Simulation summary

As measured, NiTa2S5 (Cmcm) has a band gap of 0.3 eV (single crystal, 15 K, electronic Raman scattering). Within B3LYP, NiTa<sub>2</sub>S<sub>5</sub> (Cmcm) (remark: it relaxed far from the starting structure) is found to have a calculated minimum direct energy gap of 1.25 eV.
rhombohedral perovskite AlPrO<sub>3</sub> was studied in PET-OMat, Reuss's bound at 300 K, on a structure that the potential relaxed and DFT didn't, where its K<sub>0</sub> equals 177 GPa.
When Nb3Ir (Pm-3n) is measured, the volume is 16.92 Å³/atom (diffraction). Nb3Ir (Pm-3n) was studied in vdW-DF2, where its mean atomic volume equals 18.3 A^3/atom.
Within BLYP, stibnite (Sb<sub>2</sub>S<sub>3</sub>) (remark: it relaxed far from the starting structure; the highest polar mode's) is found to have a frequency of the q = 0 transverse optical mode of 327 1/cm.